First-principles data

When AlAuB$_4$ (aluminum gold boride) (P6/mmm, #191) (external pressure of 6 GPa) is calculated with DFT (r2SCAN), the calculated bandgap energy is 0.00 eV.
When CsUTiTe$_5$ (cesium uranium titanium telluride) (Pmma, #51) (+2.4% (001) biaxial strain, out-of-plane dimension fixed) is calculated with SevenNet-l3i5 (machine-learned potential), the E$_{strain}$ is 5.214 meV/atom and the mean in-plane normal stress in the tension-positive convention is 0.913 GPa.
We ran DFT-PBEsol on Na$_2$AgCoCl$_6$ (sodium silver cobalt chloride) (P-3m1, #164) and found that its volume per atom is 24.6 Å3/atom.
We ran PBEsol+D3(BJ) on Sr2PbO4 (Cmce) and found that its formation energy is -2.32 eV atom⁻¹. As measured, Sr2PbO4 (Pbam) has a formation enthalpy of -1565 kJ/mol (powder, 298.15 K, isoperibol solution calorimetry in 6M HCl).